Calculated properties

mercuric selenide (HgSe) (#136), In replacing Hg, on 1 of 16 sublattice sites by LDA => calculated energy gap between occupied and unoccupied states 0.000 eV
Ti6PtGe2 (#189) by PET-OMat-S (machine-learned potential) => minimum optical phonon frequency ω_min at the Γ point (imaginary modes negative) 100.5 cm-1
ditungsten boride (W2B) (#140), Fe replacing W, 6.25% Fe substitution by PBEsol+DMFT => largest long-lived d-shell local moment in the paramagnetic state 0.886 μB, largest instantaneous d-shell magnetic moment 1.991 μB
BaIrIn2 (#160), Sn replacing In (site 2 of 2), on 1 of 16 sublattice sites by GGA-PBEsol => energy of substitution -0.47 eV
Sr2CaI6, S replacing I (next to 2 Ca and 1 Sr) in a sheet, on 1 of 18 sublattice sites by r²SCAN+rVV10 => total magnetic moment per cell 1 μB, largest on-site spin moment 0.602 μB
MgCdZn4S6 (#8) by GGA-PBEsol => formation enthalpy -0.88 eV/atom
Mg4LaZn8 (#12), Mn replacing Mg, on 1 of 8 sublattice sites by GGA-PBEsol => energy of substitution 0.87 eV
Ir3Rh, (111)-oriented film, ~9 Å thick, outermost Rh replaced by Co by PBEsol+DMFT => largest long-lived d-shell local moment in the paramagnetic state 0.844 μB, largest instantaneous d-shell magnetic moment 1.677 μB, quasiparticle mass enhancement 1.392
BaAgSF (P4/nmm), (100) surface, 4.2 Å film by HSE => mean NN distance 2.522 Å, vertical distance between the film's topmost and bottommost nuclei 2.431 Å, minimum distance between any two atoms 2.514 Å
PdNiCu (#107), (110)-oriented surface, film 3.7 angstroms in thickness by GGA-PBEsol => mean density of states in a window of roughly ±0.2 eV centred on EF 1.554 states/eV per atom, spin polarization near the Fermi level -69.75 %, largest on-site spin moment 0.746 μB
HfZr2NbN4 (#160), (11-20)-oriented surface, film 6.4 angstroms in thickness by HSE03 => calculated VBM–CBM gap 0.00 eV
CuC4N6 (#136) by r²SCAN => largest on-site spin moment 0.717 μB [measured: CuC4N6 (Pnnm): ordered moment 1.05 μB (powder, for Cu)]
layered hexagonal MgMoN2, Se replacing N, on 1 of 16 sublattice sites by HSE (remark: doubtful) => calculated widest DOS gap near the Fermi level EF 0.697 eV
Ti2PtSe6 (#162) by vdW-DF2 => B0 28 GPa
PtPd4Se8 (#166), Mo replacing Pd (site 1 of 2), 6.25% Mo substitution by r²SCAN (remark: doubtful: the result may have an error that comes from the set-up or the analysis) => mean distance between the dopant and its 6 nearest neighbours 2.578 Å
CrIrGa2 (Fm-3m), (110) surface, 4.3 Å film by r²SCAN => calculated VBM–CBM gap 0.00 eV
Ba2Au3Ge (#25), neutral Ge-on-Au antisite defect (next to 1 Au and 2 Ge), 24 atoms per supercell by HSE => mean density of states in a window of roughly ±0.4 eV centred on EF 0.419 states/eV per atom
Ti6In2N (#225), (111)-oriented surface, film 19.1 angstroms in thickness by GGA-PBEsol => surface energy σ 1.87 J m-2
Ag5Cu3 (#107) by EAM (force field) => volume per atom 15.1 Å³ per atom
Ir4CoAl5 (#123), (110)-oriented surface, film 4.2 angstroms in thickness by r²SCAN => net magnetic moment μ 0.14 Bohr magnetons per atom
CuAl2Ru2 (#83) by MS-PBEl => volume per atom 13.2 Å³ per atom
TaIrO4 (#12), neutral Ir-on-Ta antisite defect, 48 atoms per supercell by TM (remark: doubtful: the moment doesn't fit the electron count, so bands are partly filled on this k-mesh) => calculated widest DOS gap near the Fermi level EF 0.307 eV, calculated energy gap between occupied and unoccupied states 0.000 eV
Rb4Sr8Bi4O19F (#69) by TPSSh (remark: doubtful) => largest on-site spin moment 0.000 μB
Zn7S2Se5 (#8) by HSE => calculated widest DOS gap near the Fermi level EF 2.488 eV, calculated energy gap between occupied and unoccupied states 2.488 eV